formula, symmetry, theory, volume per atom [Å3/atom], observed
Cd5S3Te2, Imm2, PBEsol, 28.2, -
Ga2Ru4Sc3Hf3, "I4/mmm, no. 139", HSE06, 17.2, -
Al10Co4TiTa, "C2/m, no. 12", HSE06, 13.8, -
Zn4Sc3Si2, "P-62m, no. 189", HSE06, 16.7, -
Hf2Se3, "R-3, no. 148", PBEsol, 22.0, -
CoRuScP2, "I-4m2, no. 119", PBEsol, 13.4, -
ZnMg2S2Se, "Cmc21, no. 36", PBEsol, 22.5, -
magnesium orthosilicate, "Fddd, no. 70", r2SCAN, 10.4, "Mg2SiO4 (Pnma): volume 10.34 Å³/atom (296 K, diffraction)"
Mo5Nb3, "Im-3m, no. 229", PET-OMAD-S (machine-learned potential), 16.0, -
Cu2Co3Ru3, "Pmm2, no. 25", PBEsol, 11.9, -
Al5Ni3Ru2, "Cmmm, no. 65", PET-OMat-S (machine-learned potential), 12.7, -
GaNi5Se2, "I4/mmm, no. 139", r2SCAN+rVV10, 14.4, -